| formula | space group | system | functional | result | experiment |
|---|---|---|---|---|---|
| Ca2LaTaO6 | R-3 | -1.6% biaxial strain in the (0001) plane | r2SCAN meta-GGA | a 5.831 angstrom; c lattice constant 14.44 angstrom; mass density 5.810 g/cc; mean nearest-neighbor separation 2.089 angstrom; shortest Ca–neighbor distance in the first coordination shell 2.274 angstrom; longest center-to-vertex distance in the Ca coordination polyhedron 2.537 angstrom | - |
| InCu₄Ca | F4̄3m, cubic | - | HSE06 hybrid DFT | near-Fermi-level density of states (DOS, window half-width ≈ 0.2 eV) 0.359 states/eV per atom | - |
| Ru₇Ir | Fm3̄m, cubic | - | r2SCAN meta-GGA | total EPC strength λ 0.751; electron mean free path (EMFP) at room temperature 5.400 nm | - |
| Ge2NiF6 | P-3 | - | DFT-LDA | highest spin magnetic moment among all atomic sites 1.635 Bohr magnetons; directionally averaged hole effective mass (harmonic mean) 4.643 m_e | - |
| SrMgC2O6 | R-3 | - | MACE-MPA-0+D3(BJ) (machine-learned potential) | enthalpy of formation -2.39 eV per atom | - |
| PbCdSeTe | P3m1, trigonal | P = 4.5 GPa | r2SCAN+D3(BJ) | relative volume variation -12.23 % | - |
| GaGeTe (gallium germanium telluride) | C2/m, monoclinic | +2.25% strain along [100], no Poisson relaxation | PBE0-1/3 | calculated bandgap energy 1.51 eV | - |
| InCu₃Sb | P6̄m2, hexagonal | - | MACE-MPA-0 (machine-learned potential) | enthalpy of formation 0.13 eV per atom | - |
| CaCo2Si2 | I4/mmm | +2% uniaxial strain along [110] | r2SCAN meta-GGA | a 3.901 angstrom; c lattice constant 9.815 angstrom; mass density 4.762 g/cc; mean nearest-neighbor separation 2.413 angstrom; shortest Co–neighbor distance in the first coordination shell 2.259 angstrom; longest center-to-vertex distance in the Co coordination polyhedron 2.259 angstrom | unstrained CaCo2Si2 (I4/mmm): a = 3.916, c = 9.918 Å (X-ray diffraction) |
| TiTe₃ (titanium tritelluride) | P2₁/m, monoclinic | - | r2SCAN+D3(BJ)-ATM | near-Fermi-level density of states (DOS, window half-width ≈ 0.4 eV) 0.334 states/eV per atom | - |
| PdRu₄Si₅ | P4/mmm, tetragonal | - | DFT (PBEsol) | enthalpy of formation -0.63 eV per atom | - |
| CaSrI₄ | P2/m, monoclinic | biaxial ε∥ = -1%, (100) plane | HISS+SOC | calculated bandgap energy 4.75 eV | - |